Formula & Space group & Case & Method & Result & measured \\
\hline
LuCu$_{2}$ intermetallic & P6/mmm & - & PBE & atomic volume 17.5 Å3/atom & - \\
ScAlO3 perovskite & Pnma & - & PBE & volumetric mass density 4.18 g/cm^3; energy relative to competing phases 29 meV atom⁻¹; atomisation energy per atom 6.62 eV/atom & density 4.28 g/cm³ (perovskite) \\
MgCoF$_{6}$ (magnesium cobalt fluoride) & P$\bar{3}$1c & - & r2SCAN+U & ΔE$_{f}$ -2.52 eV/atom & - \\
LuTaO$_{4}$ (lutetium tantalate) & I4$_{1}$/amd & - & HSE06 & theoretical band gap 5.91 eV & - \\
Li$_{2}$CuSb (lithium copper antimonide) & F$\bar{4}$3m & - & the learned potential PET-MAD, at its own relaxed structure and not DFT's & V$_{0}$ (MLIP-relaxed structure) 15.55 Å3/atom; E$_{f}$ (MLIP energies, MLIP-relaxed geometries) -0.480 eV/atom; formation energy with respect to competing phases, with relaxations and energies from the same ML interatomic potential 32 meV atom⁻¹ & - \\
Ca$_{2}$Mg$_{4}$Ta$_{3}$N$_{9}$ (calcium magnesium tantalum nitride) & P1 & - & r2SCAN & atomic volume 11.5 Å3/atom & - \\
Al$_{2}$Se$_{3}$ (aluminum selenide) & Imm2 & - & r2SCAN+rVV10 & atomic volume 24.8 Å3/atom & Al2Se3 (Cc): volume 24.63 Å³/atom (diffraction) \\
CuReO4 & I-4 & - & r2SCAN & atomic volume 22.9 Å3/atom & - \\
CsPb intermetallic & C2/c & - & PBE & net magnetization 0.00 μ_B/atom & - \\
Tl2MnGeTe4 & I-42m & - & r2SCAN & theoretical direct band gap 0.75 eV & - \\
TlLuO$_{2}$ (thallium lutetium oxide) & R$\bar{3}$m & - & r2SCANh & ΔE$_{f}$ -2.55 eV/atom & - \\
MoSeCl$_{3}$ & C2/c & - & r2SCAN+rVV10 & volumetric mass density 3.85 g/cm^3; energy relative to competing phases -6 meV atom⁻¹; atomisation energy per atom 3.55 eV/atom & - \\
Li$_{3}$V$_{2}$O$_{5}$ (lithium vanadium oxide) & C2/c & - & r2SCAN+U & atomic volume 8.4 Å3/atom & - \\
Au$_{3}$Pb$_{2}$P$_{2}$ (gold lead phosphide) & R$\bar{3}$m & - & r2SCAN & atomic volume 23.8 Å3/atom & - \\
CaPoF$_{6}$ & Fm$\bar{3}$m & - & HSE06 & theoretical direct band gap 6.80 eV; volumetric mass density 3.54 g/cm^3; energy relative to competing phases -13 meV atom⁻¹ & - \\
Na$_{2}$SnSe$_{3}$ (sodium tin selenide) & Cc & - & DD-r2SCANH with spin-orbit coupling & smallest vertical gap relative to the band gap E$_{g}$, both from DD-r2SCANH 0.00 eV & - \\
BiIrTe (bismuth iridium telluride) & Pmn2$_{1}$ & - & r2SCAN & volumetric mass density 11.90 g/cm^3; energy relative to competing phases -80 meV atom⁻¹; atomisation energy per atom 4.17 eV/atom; electronic DOS g(E$_{F}$) 0.127 per eV per atom & BiIrTe (pyrite-type derivative): density 12.79 g/cm³ (298 K, X-ray density) \\
WOF$_{4}$ (tungsten oxytetrafluoride) & P$\bar{1}$ & - & r2SCAN+D4 & atomic volume 14.5 Å3/atom & WOF4 (C2/m): volume 14.86 Å³/atom (diffraction) \\
CsKSnI$_{6}$ (cesium potassium tin iodide) & R3 & - & r2SCAN+rVV10 & volumetric mass density 4.55 g/cm^3; energy relative to competing phases 16 meV atom⁻¹; atomisation energy per atom 2.54 eV/atom & - \\
CrTcF$_{7}$ (chromium technetium fluoride) & Cmmm & - & r2SCAN+U & volumetric mass density 3.98 g/cm^3; energy relative to competing phases 64 meV atom⁻¹ & - \\
LiLuO$_{2}$ (lithium lutetium oxide) & P2$_{1}$/c & compare: structure & PBE against the same structure & GGA-PBE energy difference, this structure minus the lower one in the trial report 59 meV atom⁻¹ & - \\
EuTe (europium telluride) & P6$_{3}$/mmc & - & r2SCAN+D3 & maximum local magnetic moment 6.91 Bohr magnetons; μ_0M_s 1.16 T; unsigned degree of spin polarisation at E$_{F}$ 100 %; energetic preference for ferromagnetism over the lowest-lying alternative ordering 9 meV per magnetic atom & EuTe (NaCl type, Fm-3m): ordered moment 6.94 μB (for Eu, extrapolated to 0 K) \\
Ba$_{3}$Ti$_{3}$O$_{6}$(BO$_{3}$)$_{2}$ & P31m & - & r2SCAN & shear modulus G 48 GPa; E 128 GPa & - \\
NaSr$_{2}$ReO$_{6}$ (sodium strontium rhenium oxide) & P2$_{1}$/c & - & GW (G0W0 from r2SCAN) & theoretical band gap 4.22 eV & - \\
Ce$_{3}$Ni$_{2}$Si$_{8}$ (cerium nickel silicide) & Cmmm & - & PBE & ΔE$_{f}$ -0.62 eV/atom & - \\
LiSc$_{2}$NbO$_{6}$ (lithium scandium niobium oxide) & Pmn2$_{1}$ & - & r2SCAN & net magnetization 0.00 μ_B/atom & - \\
demicheleite-(I) (bismuth sulfoiodide) & - & - & HSE06 & theoretical band gap 2.41 eV & band gap 1.51 eV (powder, diffuse reflectance) \\
LuScNi$_{2}$P$_{2}$ (lutetium scandium nickel phosphide) & P$\bar{3}$m1 & - & r2SCAN & atomic volume 15.3 Å3/atom & - \\
layered perovskite Rb$_{2}$NiF$_{4}$ & - & - & r2SCAN+U & volumetric mass density 4.43 g/cm^3; energy relative to competing phases -14 meV atom⁻¹ & - \\
RbAu$_{3}$P$_{6}$ (rubidium gold phosphide) & P2/m & - & r2SCAN & theoretical band gap 0.75 eV & - \\
TlCdI$_{2}$Cl & Cmcm & spin polarization neglected & r2SCAN & bulk modulus K 20 GPa & - \\
U$_{3}$Pt$_{2}$Si$_{4}$ (uranium platinum silicide) & P$\bar{6}$2m & - & r2SCAN & volumetric mass density 11.35 g/cm^3; energy relative to competing phases 8 meV atom⁻¹; atomisation energy per atom 5.95 eV/atom; electronic DOS g(E$_{F}$) 0.96 per eV per atom & - \\